At the PBE+D3(BJ) level, ordered W0.5Mo0.5Se2 (space group C2/m) shows a theoretical minimum direct energy gap of 1.195 eV. In the lab, W0.5Mo0.5Se2 (alloy, P63/mmc) shows a smallest direct gap of 1.56 eV (optical absorption at room temperature).